Within EAM (force field), Pt8Ag (I4/mmm) is found to have a mean atomic volume of 15.1 Å³/atom. Within DFT-PBEsol, Mg2Hg4SeTe5 (Cm, monoclinic) is found to have a mean atomic volume of 33.0 Å³/atom. Within DFT-PBEsol, zirconium silicide (Zr2Si) (I4/mcm, tetragonal) (under biaxial strain of +1.6% in the (001) plane) is found to have a mean atomic volume of 19.3 Å³/atom. In experiments on unstrained Zr2Si (I4/mcm), the volume is 19.29 Å³/atom (diffraction). lithium oxide (LiO) (P42/mnm, tetragonal) was studied in MACE-MPA-0 (machine-learned potential), where its mean atomic volume equals 10.2 Å³/atom. As measured, LiO (P63/mmc) has a volume of 8.37 Å³/atom (diffraction). Within SCAN, platinum lead sulfide (PtPbS) (Pca21, orthorhombic) is found to have a mean atomic volume of 20.0 Å³/atom. Within DFT (r2SCAN), magnesium cadmium tin telluride (MgCd2Sn2Te5) (I-4m2, tetragonal) is found to have a mean atomic volume of 38.7 Å³/atom. gold aluminum selenide (AuAlSe2) (Pccm, orthorhombic) was studied in rVV10, where its mean atomic volume equals 26.2 Å³/atom. Pb3WO6 (C2/m) was studied in OFR2, where its mean atomic volume equals 15.3 Å³/atom. the Ca-Pt-Pd compound Ca2PtPd (P4/mmm, tetragonal) was studied in optB88-vdW (remark: doubtful: it relaxed to a cell whose proportions differ from the given one's by over 8%), where its mean atomic volume equals 21.3 Å³/atom. Within DFT (LDA), In3GaPSb3 (Pm) is found to have a mean atomic volume of 29.9 Å³/atom. Within PET-OMat-S (machine-learned potential), alpha-SnWO4 is found to have a mean atomic volume of 14.3 Å³/atom. Experimentally, it has a volume of 13.65 Å³/atom (diffraction). CaGaInS4 (P4/nbm) was studied in DFT (r2SCAN), where its mean atomic volume equals 23.3 Å³/atom. ordered In0.5Al0.5P0.5As0.5 (Pmm2, orthorhombic) was studied in DFT-PBEsol, where its mean atomic volume equals 24.0 Å³/atom. Within DFT (r2SCAN), silver zinc indium sulfide (AgZn3InS5) (P1, triclinic) (at 3 gigapascals) is found to have a mean atomic volume of 20.6 Å³/atom. Within PET-OMat-S (machine-learned potential), iridium tin telluride (IrSnTe) (P21/c, monoclinic) (under biaxial strain of -4.5% in the (001) plane) is found to have a mean atomic volume of 21.9 Å³/atom. Zr2TaSiC4 (P3m1, trigonal) (at 4.5 gigapascals) was studied in DFT (LDA), where its mean atomic volume equals 13.3 Å³/atom.